First-principles data

Compound; Symmetry; Theory; Bulk modulus B [GPa]; lab value
Co3 O4; No. 227; MS2; 226; bulk modulus = 190.5 GPa (polycrystal, 295 K, resonant ultrasound spectroscopy)